- Pb2TiSnO6 [P4/mmm, no. 123]: PBEsol calculated smallest direct gap 1.776 eV
- Cs2Zn3N2Te [P6/mmm, no. 191]: HSE06@PBE calculated smallest direct gap 1.348 eV
- galena (PbS) [Fm-3m], +2.4% shear strain between [001] and [110]: GW (G0W0@PBE) calculated smallest direct gap 0.766 eV; vs experiment: unstrained PbS (rocksalt, Fm-3m): smallest direct gap 0.41 eV (300 K)
- ReO3-type tungstic oxide, ε_[001] = -4.5%, uniaxial: HSE06@PBE calculated smallest direct gap 3.163 eV; vs experiment: unstrained WO3 (P21/c): smallest direct gap 3.5 eV (direct optical gap, photoelectrochemical)
- indium(II) sulfide (InS) [Pnnm, no. 58]: GW (G0W0@PBE) calculated smallest direct gap 2.491 eV; vs experiment: smallest direct gap 2.58 eV (orthorhombic, single crystal, 10 K, optical absorption)
- ordered Si0.625Ge0.375 [P-43m, no. 215]: HSEsol calculated smallest direct gap 0.991 eV
- Al5InSb6 [P31m, no. 157], biaxial ε_∥ = +1%, (0001) plane: HSE06@PBE calculated smallest direct gap 1.343 eV
- zirconium(IV) sulfide (ZrS2), sheet: HSE06 calculated smallest direct gap 2.607 eV